Calculated properties

We ran MACE-MPA-0 (machine-learned potential) on tetragonal MnFe$_{6}$Pt (space group P4/mmm, tetragonal) and found that its elastic modulus C$_{44}$ is 105.8 GPa.

When SnPbGe2 (space group P3m1) is calculated with PET-OMAD-S (machine-learned potential), the elastic modulus C$_{44}$ is 15.74 GPa, the isotropic Poisson ratio (VRH) is 0.316, the aggregate compressional wave velocity V$_{P}$ is 3.266 km/s, the v$_{t}$ (polycrystal) is 1.694 km/s and the Debye temperature Θ$_{D}$ from the average sound velocity is 181.5 K.

When CdI2-type MgI2 (space group P-3m1) is calculated with SevenNet-0+D3(BJ) (machine-learned potential), the elastic modulus C$_{44}$ is 3.92 GPa and the isotropic Poisson ratio (VRH) is 0.291.

When tetragonal AgLaO6V2 (space group P4/mmm) is calculated with MACE-MPA-0 (machine-learned potential), the elastic modulus C$_{44}$ is 65.13 GPa, the isotropic Poisson ratio (VRH) is 0.353, the aggregate compressional wave velocity V$_{P}$ is 6.511 km/s, the v$_{t}$ (polycrystal) is 3.104 km/s and the Debye temperature Θ$_{D}$ from the average sound velocity is 455.4 K.

When trigonal Na$_{2}$LiClBr$_{2}$ (space group P3m1, trigonal) is calculated with PET-MAD-S 1.6 (machine-learned potential), the elastic modulus C$_{44}$ is 16.43 GPa, the isotropic Poisson ratio (VRH) is 0.291, the aggregate compressional wave velocity V$_{P}$ is 3.744 km/s, the v$_{t}$ (polycrystal) is 2.033 km/s and the Debye temperature Θ$_{D}$ from the average sound velocity is 237.7 K.

When TaWMo2N4 (space group P3m1) is calculated with PET-OMat-S (machine-learned potential), the elastic modulus C$_{44}$ is 215.8 GPa.

When PdNi2 (space group I4/mmm) is calculated with PET-OMat-S (machine-learned potential), the elastic modulus C$_{44}$ is 111.0 GPa, the isotropic Poisson ratio (VRH) is 0.329, the aggregate compressional wave velocity V$_{P}$ is 5.326 km/s, the v$_{t}$ (polycrystal) is 2.692 km/s and the Debye temperature Θ$_{D}$ from the average sound velocity is 388.3 K.

We ran DFT-PBE on rock-salt hafnium mononitride (space group Fm$\bar{3}$m, cubic) and found that its elastic modulus C$_{44}$ is 124.5 GPa, its isotropic Poisson ratio (VRH) is 0.250, its aggregate compressional wave velocity V$_{P}$ is 5.930 km/s, its v$_{t}$ (polycrystal) is 3.424 km/s and its Debye temperature Θ$_{D}$ from the average sound velocity is 500.4 K. In the lab, it shows a C44 of 150 GPa (295 K, neutron scattering), a Poisson's ratio of 0.28 (sound velocity) and a Debye temperature of 291 K (NaCl type, 298 K, diffraction, X-ray Debye-Waller factors).

We ran PET-OMat-S (machine-learned potential) on rhombohedral MgGeN$_{2}$ (magnesium germanium nitride) (space group R3m, rhombohedral) and found that its elastic modulus C$_{44}$ is 55.80 GPa, its isotropic Poisson ratio (VRH) is 0.265, its aggregate compressional wave velocity V$_{P}$ is 7.204 km/s, its v$_{t}$ (polycrystal) is 4.077 km/s and its Debye temperature Θ$_{D}$ from the average sound velocity is 584.4 K.

We ran MACE-MPA-0 (machine-learned potential) on tetragonal CaScSi (space group P4/nmm, tetragonal) and found that its elastic modulus C$_{44}$ is 32.06 GPa, its isotropic Poisson ratio (VRH) is 0.236, its aggregate compressional wave velocity V$_{P}$ is 5.718 km/s, its v$_{t}$ (polycrystal) is 3.361 km/s and its Debye temperature Θ$_{D}$ from the average sound velocity is 383.2 K.

When trigonal ordered AlTe$_{0.25}$Se$_{0.25}$S$_{0.5}$ (space group P3m1, trigonal) is calculated with PET-MAD-S 1.6+D3(BJ) (machine-learned potential), the elastic modulus C$_{44}$ is 8.16 GPa.

When trigonal CaCdZnO$_{3}$ (space group P3m1, trigonal) is calculated with SevenNet-l3i5 (machine-learned potential), the elastic modulus C$_{44}$ is 19.50 GPa.

When In4Ga2PSb5 (space group P3m1) is calculated with PET-OMAD-S (machine-learned potential), the elastic modulus C$_{44}$ is 18.64 GPa.

We ran SevenNet-l3i5 (machine-learned potential) on NbMoN (space group P3m1) and found that its elastic modulus C$_{44}$ is 60.45 GPa, its isotropic Poisson ratio (VRH) is 0.379, its aggregate compressional wave velocity V$_{P}$ is 5.850 km/s, its v$_{t}$ (polycrystal) is 2.584 km/s and its Debye temperature Θ$_{D}$ from the average sound velocity is 368.8 K.

When hexagonal AgNiAl$_{2}$ (space group P$\bar{6}$m2, hexagonal) is calculated with PET-OMat-S (machine-learned potential), the elastic modulus C$_{44}$ is 44.48 GPa, the isotropic Poisson ratio (VRH) is 0.319, the aggregate compressional wave velocity V$_{P}$ is 4.881 km/s, the v$_{t}$ (polycrystal) is 2.517 km/s and the Debye temperature Θ$_{D}$ from the average sound velocity is 343.2 K.

We ran DFT-PBE on tetragonal YGaN$_{2}$ (space group P4/mmm, tetragonal) and found that its elastic modulus C$_{44}$ is 100.8 GPa.

We ran PET-OMat-S (machine-learned potential) on hexagonal FeBC (space group P6$_{3}$mc, hexagonal) and found that its elastic modulus C$_{44}$ is 52.10 GPa, its isotropic Poisson ratio (VRH) is 0.203, its aggregate compressional wave velocity V$_{P}$ is 7.372 km/s, its v$_{t}$ (polycrystal) is 4.499 km/s and its Debye temperature Θ$_{D}$ from the average sound velocity is 746.5 K.

We ran DFT-PBEsol on rock-salt indium(III) phosphide and found that its elastic modulus C$_{44}$ is 28.91 GPa.

When rutile stannic oxide (space group P4$_{2}$/mnm, tetragonal) (starting from the Imma phase) is calculated with MACE-MPA-0 (machine-learned potential), the elastic modulus C$_{44}$ is 86.04 GPa and the energy difference ΔE vs. the rutile-type polymorph is 0.000 meV atom⁻¹. As measured, it has a C44 of 103 GPa (single crystal, ultrasonic pulse superposition).

When ZrN (space group Fm-3m) (on the lattice of InN) is calculated with DFT (r2SCAN), the elastic modulus C$_{44}$ is 122.9 GPa, the isotropic Poisson ratio (VRH) is 0.232, the aggregate compressional wave velocity V$_{P}$ is 7.657 km/s, the v$_{t}$ (polycrystal) is 4.526 km/s and the Debye temperature Θ$_{D}$ from the average sound velocity is 641.3 K. In the lab, unstrained ZrN (B1, Fm-3m) shows a Debye temperature of 515 K (calorimetric, computed per mole of metal atoms only, low-temperature specific heat). In the lab, unstrained ZrN (Fm-3m) shows a Poisson's ratio of 0.25. In the lab, unstrained ZrN (rock salt, Fm-3m) shows a C44 of 138 GPa.

When rhombohedral TaWMo$_{3}$Cu (space group R3m, rhombohedral) is calculated with EAM (force field), the elastic modulus C$_{44}$ is 89.26 GPa.

We ran PBE+D3 on chalcopyrite zinc germanium arsenide and found that its elastic modulus C$_{44}$ is 50.53 GPa, its isotropic Poisson ratio (VRH) is 0.270, its aggregate compressional wave velocity V$_{P}$ is 4.832 km/s, its v$_{t}$ (polycrystal) is 2.713 km/s and its Debye temperature Θ$_{D}$ from the average sound velocity is 315.6 K. When ZnGeAs2 (I-42d) is measured, the transverse speed of sound is 2.73 km/s and the Debye temperature is 263 K (from elastic constants).

We ran SevenNet-0 (machine-learned potential) on Cr2MnAs3 (space group P-3m1) and found that its elastic modulus C$_{44}$ is 50.47 GPa, its isotropic Poisson ratio (VRH) is 0.287, its aggregate compressional wave velocity V$_{P}$ is 4.113 km/s, its v$_{t}$ (polycrystal) is 2.246 km/s and its Debye temperature Θ$_{D}$ from the average sound velocity is 295.4 K.

We ran MACE-MPA-0 (machine-learned potential) on hexagonal IrCoGe (space group P6$_{3}$/mmc, hexagonal) and found that its elastic modulus C$_{44}$ is 65.11 GPa.

When trigonal Zr$_{3}$WMo$_{2}$N$_{6}$ (space group P3m1, trigonal) is calculated with PET-MAD-S 1.6 (machine-learned potential), the elastic modulus C$_{44}$ is 186.9 GPa, the isotropic Poisson ratio (VRH) is 0.273, the aggregate compressional wave velocity V$_{P}$ is 7.149 km/s, the v$_{t}$ (polycrystal) is 3.998 km/s and the Debye temperature Θ$_{D}$ from the average sound velocity is 591.7 K.

We ran SevenNet-l3i5 (machine-learned potential) on CoPt2Ni (space group I-4m2) and found that its elastic modulus C$_{44}$ is 110.5 GPa, its isotropic Poisson ratio (VRH) is 0.357, its aggregate compressional wave velocity V$_{P}$ is 4.634 km/s, its v$_{t}$ (polycrystal) is 2.184 km/s and its Debye temperature Θ$_{D}$ from the average sound velocity is 307.5 K.

When cubic MgGa$_{3}$ (space group Pm$\bar{3}$m, cubic) (constrained to the LuGa$_{3}$ lattice) is calculated with rev-vdW-DF2, the elastic modulus C$_{44}$ is 12.25 GPa, the isotropic Poisson ratio (VRH) is 0.390, the aggregate compressional wave velocity V$_{P}$ is 3.554 km/s, the v$_{t}$ (polycrystal) is 1.508 km/s and the Debye temperature Θ$_{D}$ from the average sound velocity is 192.7 K.

When wurtzite AlAs (space group P63mc) (on the lattice of GaAs) is calculated with GFN1-xTB (tight binding), the elastic modulus C$_{44}$ is 21.35 GPa, the isotropic Poisson ratio (VRH) is 0.198, the aggregate compressional wave velocity V$_{P}$ is 4.416 km/s, the v$_{t}$ (polycrystal) is 2.710 km/s and the Debye temperature Θ$_{D}$ from the average sound velocity is 308.5 K. Experiment gives unstrained AlAs (F-43m) a Poisson's ratio of 0.27 and a longitudinal speed of sound of 5.7 km/s (approximate, derived from GaAs/AlAs superlattice line frequencies with elastic model, along growth axis, Raman folded acoustic phonons). Experiment gives unstrained AlAs (cubic, F-43m) a Debye temperature of 417 K (300 K).

When Pt (platinum) is calculated with DFT-PBE, the elastic modulus C$_{44}$ is 63.41 GPa, the isotropic Poisson ratio (VRH) is 0.398, the aggregate compressional wave velocity V$_{P}$ is 3.940 km/s, the v$_{t}$ (polycrystal) is 1.620 km/s and the Debye temperature Θ$_{D}$ from the average sound velocity is 218.4 K. When it is measured, the C44 is 73.4 GPa (single crystal, 300 K, inelastic X-ray scattering), the Poisson's ratio is 0.39 (298 K), the longitudinal speed of sound is 3.96 km/s (polycrystal, 293 K), the transverse speed of sound is 1.67 km/s (polycrystal, 293 K) and the Debye temperature is 225 K.

We ran PET-OMat-S (machine-learned potential) on hexagonal Ti$_{3}$Si$_{3}$N$_{8}$ (space group P$\bar{6}$, hexagonal) and found that its elastic modulus C$_{44}$ is 48.83 GPa, its isotropic Poisson ratio (VRH) is 0.354, its aggregate compressional wave velocity V$_{P}$ is 8.878 km/s, its v$_{t}$ (polycrystal) is 4.224 km/s and its Debye temperature Θ$_{D}$ from the average sound velocity is 612.4 K.

When rhombohedral lanthanum aluminum oxide is calculated with PET-OMat-S (machine-learned potential), the elastic modulus C$_{44}$ is 107.7 GPa, the isotropic Poisson ratio (VRH) is 0.237, the aggregate compressional wave velocity V$_{P}$ is 7.239 km/s, the v$_{t}$ (polycrystal) is 4.250 km/s and the Debye temperature Θ$_{D}$ from the average sound velocity is 628.0 K. As measured, LaAlO3 (R-3c) has a C44 of 121 GPa (Brillouin scattering and ultrasound).

When Cs4SnGeCl12 (space group R-3m) is calculated with PET-OMat-S (machine-learned potential), the elastic modulus C$_{44}$ is 4.20 GPa, the isotropic Poisson ratio (VRH) is 0.280, the aggregate compressional wave velocity V$_{P}$ is 2.190 km/s, the v$_{t}$ (polycrystal) is 1.211 km/s and the Debye temperature Θ$_{D}$ from the average sound velocity is 124.3 K.